compound & space group & functional & volume per atom [Å³/atom] & measured \\
\hline
Al$_2$SiO$_4$(OH)$_2$ & Pnma & vdW-DF-cx & 8.2 & - \\
PbAlO(BO$_3$) & Pnma & LDA & 11.1 & volume = 11.33 Å³/atom (diffraction) \\
Cr$_3$B$_4$ & Immm & LDA & 7.6 & volume = 8.20 Å³/atom (diffraction) \\
Cr$_2$SiO$_4$ & Fddd & MS2 & 10.8 & volume = 10.89 Å³/atom (diffraction) \\